DFT results

[r2SCAN] MgTlCl3 (Pm-3m): mean atomic volume = 24.5 Å³ per atom
[rVV10] hexagonal SnSe (stannous selenide) (P6_3mc, No. 186): mean atomic volume = 30.3 Å³ per atom [measured: SnSe (Fm-3m): volume = 27.27 Å³/atom (diffraction)]
[SevenNet-0 (machine-learned potential)] hexagonal BaRh3B2 (P6/mmm, No. 191), -1% biaxial strain in the (0001) plane: mean atomic volume = 14.4 Å³ per atom
[PBEsol] trigonal BaMgAg2V2O8 (P-3, No. 147), +0.75% uniaxial strain along [1-100]: mean atomic volume = 13.3 Å³ per atom
[PBEsol] rhombohedral HfZrMo3Cr (R3m, No. 160): mean atomic volume = 16.9 Å³ per atom
[PET-OMat-S (machine-learned potential)] Ga (Cmcm) (remark: doubtful: it relaxed to a cell whose proportions differ from the given one's by over 8%): mean atomic volume = 19.3 Å³ per atom [measured: volume = 18.68 Å³/atom (257 K, diffraction)]
[r2SCAN+SOC] tetragonal Au2CuSbSe4 (I-42m, No. 121): mean atomic volume = 25.4 Å³ per atom
[MACE-MPA-0 (machine-learned potential)] hexagonal LiIBr2 (P6_3/mmc, No. 194), +2% uniaxial strain along [1-100]: mean atomic volume = 31.3 Å³ per atom
[TM] tetragonal YCoNiB2 (I-4m2, No. 119): mean atomic volume = 11.4 Å³ per atom
[PBEsol] tetragonal NiPdAu2Sn8 (I4/mmm, No. 139): mean atomic volume = 22.9 Å³ per atom
[HSE06] RaMgPH (P3m1): mean atomic volume = 22.6 Å³ per atom
[GFN1-xTB (tight binding)] CuPt-type InAlP2: mean atomic volume = 23.8 Å³ per atom
[PBEsol] rhombohedral KMg4Sb3 (R-3m, No. 166), +3% biaxial strain in the (0001) plane: mean atomic volume = 31.1 Å³ per atom
[WC] tetragonal Sr2NiO2F2 (I4/mmm, No. 139): mean atomic volume = 13.8 Å³ per atom
[TM] rhombohedral ZrHfC2 (R3m, No. 160): mean atomic volume = 16.0 Å³ per atom
[optB88-vdW] cubic MgTiRhAl (F-43m, No. 216): mean atomic volume = 15.5 Å³ per atom
[PBEsol] trigonal LaSc2NO2 (P-3m1, No. 164): mean atomic volume = 12.5 Å³ per atom
[r2SCAN] orthorhombic Pt5GeSi3 (Amm2, No. 38): mean atomic volume = 15.6 Å³ per atom
[GFN1-xTB (tight binding)] B5NAs4 (Imm2): mean atomic volume = 11.5 Å³ per atom
[MACE-MPA-0 (machine-learned potential)] tetragonal NaCuC2 (P4/mmm, No. 123), -0.5% uniaxial strain along [100]: mean atomic volume = 17.7 Å³ per atom
[PBEsol] tetragonal MgZnSi2N4 (I-4, No. 82): mean atomic volume = 10.4 Å³ per atom
[LDA] AgAlTe2 (Pmn21), -1.6% biaxial strain in the (100) plane: mean atomic volume = 29.0 Å³ per atom [measured: unstrained AgAlTe2 (I-42d): volume = 29.31 Å³/atom (diffraction)]
[rSCAN] hexagonal LiO (dilithium peroxide) (P-62m, No. 189): mean atomic volume = 8.0 Å³ per atom [measured: LiO (P63/mmc): volume = 8.47 Å³/atom (diffraction)]
[N12] hexagonal AuIrO2 (P6_3/mmc, No. 194): mean atomic volume = 13.0 Å³ per atom